[mBJ] trigonal ScGeIO6 [P312, no. 149]: effective mass of electrons = 0.81 m0
[DFT (PBEsol)] triclinic Ge4RuP4 [P1, no. 1], -3% equibiaxial strain in (001) (remark: without LO-TO splitting): maximum zone-center phonon frequency (no LO-TO splitting) = 436 cm⁻¹
[DFT (PBEsol)] NaMg2GaO4 [I-42m] (remark: doubtful: it relaxed to a cell whose proportions differ from the given one's by over 8%): directionally averaged hole effective mass (harmonic mean) = 1.100 m0
[DFT (r2SCAN)] rhombohedral SiGe [R-3m, no. 166] (remark: without LO-TO splitting): maximum zone-center phonon frequency (no LO-TO splitting) = 489 cm⁻¹; vs expt.: Si0.5Ge0.5 (diamond-type random alloy, Fd-3m): highest zone-centre phonon 490 cm⁻¹ (film, 300 K, Raman scattering)
[PET-OMat-S (machine-learned potential)] trigonal Si7Ge9 [P3m1, no. 156], under uniaxial strain of +2.4% in the [0001] direction: energy difference ΔE with respect to the unstrained lattice = 5.914 meV per atom, uniaxial tensile stress (negative in compression) = 3.537 GPa
[PET-OMat-S (machine-learned potential)] hexagonal MgWN2 [P63mc, no. 186] (remark: without LO-TO splitting): maximum zone-center phonon frequency (no LO-TO splitting) = 831 cm⁻¹
[HSE12s] tetragonal PdNiGe [P4/nmm, no. 129]: electronic density of states near the Fermi level (within about 0.2 eV) = 0.130 states/eV per atom
[MS1] wolframite-type MgMoO4 [P2/c] (remark: doubtful): directionally averaged hole effective mass (harmonic mean) = 2.889 m0